First-principles data

formula & symmetry & case & functional & remark & result & measured \\
\hline
trigonal ordered In0.5Al0.5Sb & P3m1 & +1% biaxial (0001) strain at constant perpendicular cell length & PBEsol & - & theoretical smallest direct gap 0.317 eV & - \\
monoclinic ordered Ta0.5Nb0.5P & Pc & biaxially strained by -1% in the (001) plane & PET-OMat-S+D3(BJ) (machine-learned potential) & - & lowest optical phonon at the zone centre (negative if imaginary) 134.2 cm⁻¹ & - \\
In2Al3P3As2 & R3m & +2.4% biaxial strain in the (0001) plane & PET-OMAD-S (machine-learned potential) & - & energy relative to the unstrained cell 11.81 meV/atom; mean in-plane stress, positive in tension 3.266 GPa & - \\
Ca2OF2 & Cmmm & - & PBEsol & - & lowest optical phonon at the zone centre (negative if imaginary) 45.53 cm⁻¹ & - \\
paraelectric LN & - & P = 3 GPa & PBEsol & - & volume 10 Å³/atom & LiNbO3 (R-3c) at ambient pressure: volume = 10.29 Å³/atom (diffraction) \\
monoclinic MoZrS4 & P2/m & - & r2SCAN+rVV10 & - & density of states within about 0.2 eV of the Fermi level 0.405 states/eV per atom; spin polarisation near the Fermi level 42.78 %; largest spin moment on one atom 1.094 μB & - \\
trigonal TlCsCl2 & P-3m1 & lattice parameters set to CsTlBr2 values & PBE & - & mean electronic relative permittivity 2.796; long-wavelength refractive index (mean over directions) 1.672; birefringence (extraordinary less ordinary index) 0.006 & - \\
α-tin(II) sulfide & Pnma & - & optB88-vdW & - & volume 25 Å³/atom & volume = 24.31 Å³/atom (diffraction) \\
L11 CuNi & - & P = 3 GPa & PBE & - & lowest optical phonon at the zone centre (negative if imaginary) 126.9 cm⁻¹ & - \\
rhombohedral FeMnO3 & R3c & P = 3 GPa & r2SCAN & - & net magnetic moment 1.6 μB/atom & - \\
hexagonal ReSSe & P-6m2 & - & optB88-vdW & without LO-TO splitting & highest zone-center phonon frequency 354 cm-1 & - \\
MgZnO2 & P-4m2 & - & PBEsol & - & volume 12 Å³/atom & - \\
monoclinic SrTeO3 (strontium tellurite) & P2_1/m & lattice parameters set to BaTeO3 values & PBEsol & - & theoretical band gap 2.5 eV & - \\
monoclinic Zn3Mg3SSe5 & Cm & biaxially strained by +0.75% in the (001) plane & r2SCAN & - & lattice constant a 7.088 Å; lattice constant b 12.28 Å; lattice constant c 7.042 Å; density 4.002 g/cm³; mean distance to the nearest neighbour 2.460 Å; shortest distance from Zn to its first shell of neighbours 2.400 Å & - \\
BaSrZr2O6 & Imm2 & at 16 GPa & PBEsol & - & theoretical smallest direct gap 3.686 eV & - \\
trigonal AlInScN3 & P-3m1 & P-3m1 atomic arrangement with 17% mixed pairs & PBEsol & - & hole mass (harmonic mean over directions) 0.597 m_e; shear modulus (Hill average) 134.4 GPa; Young's modulus (Hill average) 333.1 GPa; elastic constant C11 407.9 GPa; elastic constant C12 130.3 GPa; elastic constant C13 97.19 GPa & - \\
monoclinic PtHfS4 & P2/m & - & PET-MAD-S 1.6+D3(BJ) (machine-learned potential) & without LO-TO splitting & highest zone-center phonon frequency 340 cm-1 & - \\
Y2InGaO6 & R3 & - & MACE-MPA-0+D3(BJ) (machine-learned potential) & without LO-TO splitting & highest zone-center phonon frequency 598 cm-1 & - \\
α-cristobalite SiO2 & P41212 & - & PBEsol & - & energy relative to the Cc structure -0.03 meV/atom & - \\
Ba2Hf2O5S & I4/mmm & - & SevenNet-0 (machine-learned potential) & without LO-TO splitting & highest zone-center phonon frequency 692 cm-1 & - \\
NbTi2SnO8 & Imm2 & - & PBE & - & theoretical band gap 0.0 eV & - \\
orthorhombic Cd2Zn2Se3Te & Pmm2 & - & PBE & - & mean electron effective mass 0.06 m_e & - \\
hexagonal CuRh & P-6m2 & - & LDA & - & density of states within about 0.2 eV of the Fermi level 1.379 states/eV per atom; mean Fermi velocity 2.675 10⁵ m/s; largest spin moment on one atom 0.000 μB & - \\
orthorhombic Ti3ZrSr4O12 & Pmmm & P = 4 GPa & PBEsol & - & longest distance from Ti to its first shell of neighbours 1.974 Å; change in volume -2.126 % & - \\